Zr3SeS5 [R3, No. 146], biaxial ε_∥ = -1%, (0001) plane by HSE06+D3 → lowest optical phonon frequency at Γ (imaginary shown as negative) 66.15 cm-1
Ru2Al3 [I4/mmm, No. 139] by HSE06 → lowest optical phonon frequency at Γ (imaginary shown as negative) 149.6 cm-1
lithium magnesium borate [P-1, No. 2] by PBEsol → lowest optical phonon frequency at Γ (imaginary shown as negative) 168.4 cm-1, orientationally averaged electronic relative permittivity ε_r,∞ 2.768, isotropically averaged refractive index n(λ → ∞) 1.664
ScCoIr2B2 [Cccm, No. 66], biaxial ε_∥ = -2%, (010) plane by PET-OMat-S (machine-learned potential) → lowest optical phonon frequency at Γ (imaginary shown as negative) 35.09 cm-1
Pt2SSe [P-4m2, No. 115] by PET-OMAD-S (machine-learned potential) → lowest optical phonon frequency at Γ (imaginary shown as negative) 97.81 cm-1
silicon carbide [I212121, No. 24], biaxial ε_∥ = -0.5%, (001) plane by r2SCAN → lowest optical phonon frequency at Γ (imaginary shown as negative) 252.7 cm-1
Pb6CdSTe6 [R3m, No. 160] by r2SCAN → lowest optical phonon frequency at Γ (imaginary shown as negative) 12.97 cm-1
beryllium sulfide [P42/mnm, No. 136], biaxial ε_∥ = +1.5%, (001) plane by r2SCAN → lowest optical phonon frequency at Γ (imaginary shown as negative) 81.86 cm-1, isotropic average of the lattice thermal conductivity tensor at 300 K 58.58 W m-1 K-1, lattice thermal conductivity perpendicular to the c axis at 300 K 46.56 W m-1 K-1, c-axis κ_lat at 300 K 82.61 W m-1 K-1, average κ_L at 300 K (isotopically pure) 60.90 W m-1 K-1
Zr2S2SeTe [P3m1], +1% biaxial strain in the (0001) plane by rVV10 → lowest optical phonon frequency at Γ (imaginary shown as negative) 25.99 cm-1
PbGeSi3 [R3m, No. 160] by PET-OMat-S (machine-learned potential) → lowest optical phonon frequency at Γ (imaginary shown as negative) 31.53 cm-1
Bi3S3O2 [I4/mmm, No. 139], biaxial ε_∥ = +2.4%, (001) plane by rVV10 → lowest optical phonon frequency at Γ (imaginary shown as negative) -50.80 cm-1
Cd3Pt4Zn [I4/mmm, No. 139] by PET-OMAD-S (machine-learned potential) → lowest optical phonon frequency at Γ (imaginary shown as negative) 68.63 cm-1
Ba4Te3Se [Pm-3m] by r2SCAN+D3(BJ) → lowest optical phonon frequency at Γ (imaginary shown as negative) 43.33 cm-1, orientationally averaged electronic relative permittivity ε_r,∞ 5.236, isotropically averaged refractive index n(λ → ∞) 2.288, signed birefringence (n_ε − n_ω) 0.000
BaBi2Al2O7 [R32, No. 155], biaxial ε_∥ = -1.5%, (0001) plane by r2SCAN → lowest optical phonon frequency at Γ (imaginary shown as negative) 34.82 cm-1
Zr2TaSiC4 [P3m1, No. 156], (11-20) biaxial strain, ε_∥ = +3%, ε_⊥ = 0 by r2SCAN → lowest optical phonon frequency at Γ (imaginary shown as negative) 61.65 cm-1
Ni2GeO4 [Fd-3m], at 16 GPa by PET-OMat-S (machine-learned potential) → lowest optical phonon frequency at Γ (imaginary shown as negative) 162.7 cm-1
RbYO2 [P63/mmc, No. 194] by PET-OMat-S (machine-learned potential) → lowest optical phonon frequency at Γ (imaginary shown as negative) 47.32 cm-1, isotropic average of the lattice thermal conductivity tensor at 300 K 6.048 W m-1 K-1, lattice thermal conductivity perpendicular to the c axis at 300 K 6.940 W m-1 K-1, c-axis κ_lat at 300 K 4.264 W m-1 K-1, average κ_L at 300 K (isotopically pure) 6.093 W m-1 K-1
CdPbC4N4S4 [C2] by HSE06 → lowest optical phonon frequency at Γ (imaginary shown as negative) 40.91 cm-1
NiAs-type ScTe [P63/mmc] by LDA → lowest optical phonon frequency at Γ (imaginary shown as negative) 124.9 cm-1
thallium(I) iodate [R3m, No. 160] by LDA → lowest optical phonon frequency at Γ (imaginary shown as negative) 53.48 cm-1
InGa3P2Sb2 [R3m, No. 160], in the InGa3As2Sb2 lattice by r2SCAN → lowest optical phonon frequency at Γ (imaginary shown as negative) 35.32 cm-1
GaAl4Sb5 [I-4, No. 82] by r2SCAN → lowest optical phonon frequency at Γ (imaginary shown as negative) 79.43 cm-1, orientationally averaged electronic relative permittivity ε_r,∞ 10.99, isotropically averaged refractive index n(λ → ∞) 3.315
Pt2NiAl3 [R3m, No. 160], biaxial ε_∥ = +0.5%, (11-20) plane by PBEsol → lowest optical phonon frequency at Γ (imaginary shown as negative) 70.84 cm-1
Ag2Al [I4/mmm, No. 139] by SevenNet-0 (machine-learned potential) → lowest optical phonon frequency at Γ (imaginary shown as negative) 106.0 cm-1
BeAl2SiN4 [I-42m, No. 121] by SevenNet-0 (machine-learned potential) → lowest optical phonon frequency at Γ (imaginary shown as negative) 344.8 cm-1
wurtzite indium arsenide [P63mc, No. 186], biaxial ε_∥ = -1.5%, (0001) plane by PBEsol → lowest optical phonon frequency at Γ (imaginary shown as negative) 38.01 cm-1, isotropic average of the lattice thermal conductivity tensor at 300 K 19.96 W m-1 K-1, lattice thermal conductivity perpendicular to the c axis at 300 K 18.83 W m-1 K-1, c-axis κ_lat at 300 K 22.22 W m-1 K-1, average κ_L at 300 K (isotopically pure) 19.99 W m-1 K-1 [experiment: InAs (P63mc): thermal conductivity = 14 W/(m K) (nanostructure, 70 nm, along c, 295 K, 3-omega on suspended single nanowires)]
InAl2PAs2 [P3m1], +2% uniaxial strain along [0001] by r2SCAN → lowest optical phonon frequency at Γ (imaginary shown as negative) 54.82 cm-1, isotropic average of the lattice thermal conductivity tensor at 300 K 21.44 W m-1 K-1, lattice thermal conductivity perpendicular to the c axis at 300 K 25.30 W m-1 K-1, c-axis κ_lat at 300 K 13.72 W m-1 K-1, average κ_L at 300 K (isotopically pure) 21.47 W m-1 K-1
K4H4TeS3 [P1] by r2SCAN → lowest optical phonon frequency at Γ (imaginary shown as negative) 41.31 cm-1, orientationally averaged electronic relative permittivity ε_r,∞ 3.436, isotropically averaged refractive index n(λ → ∞) 1.853
gallium nitride [R3m, No. 160] by PBEsol → lowest optical phonon frequency at Γ (imaginary shown as negative) 87.02 cm-1, orientationally averaged electronic relative permittivity ε_r,∞ 5.978, isotropically averaged refractive index n(λ → ∞) 2.445, signed birefringence (n_ε − n_ω) 0.016 [experiment: GaN (P63mc): electronic permittivity = 5.3; GaN (wurtzite, P63mc): refractive index = 2.5]
LuHBr [R-3m] by r2SCAN+D3(BJ) → lowest optical phonon frequency at Γ (imaginary shown as negative) 57.95 cm-1
chromium monoboride [Cmcm, No. 63] by r2SCAN → lowest optical phonon frequency at Γ (imaginary shown as negative) 287.6 cm-1
MnAu2 [I4/mmm] by PBEsol → lowest optical phonon frequency at Γ (imaginary shown as negative) 115.0 cm-1